Simulation summary

Formula & Space group & expt. & Theory & Volume [Å³ per atom] \\
\hline
V2WO7 & Cm, #8 & - & r2SCAN+U & 12.4 \\
NiB8 & P-1 & - & r²SCAN & 7.4 \\
Mg3Nb6O11 & P-3m1, #164 & volume = 11.80 Å³/atom (diffraction) & r²SCAN & 11.8 \\
Sc4InN5 & P4/nmm, #129 & - & r²SCAN & 13.9 \\
SrZnAl2S5 & P21/c & - & r²SCAN & 23.0 \\
Ba2Al2Se5 & Pbca, #61 & - & r²SCAN & 31.3 \\
Ni2CuC2 & P-3m1, #164 & - & r²SCAN & 9.2 \\
Ga2SiO5 & Pnma, #62 & - & r²SCAN & 11.2 \\
LuInF6 & Fm-3m, #225 & - & r²SCAN & 18.5 \\
Zr2SiSe6 & P-1, #2 & - & r2SCAN+rVV10 & 26.2 \\
TiNi2Si2Bi & Pm, #6 & - & r²SCAN & 16.6 \\
SrBiNbO5 & P21/c, #14 & - & r²SCAN & 14.2 \\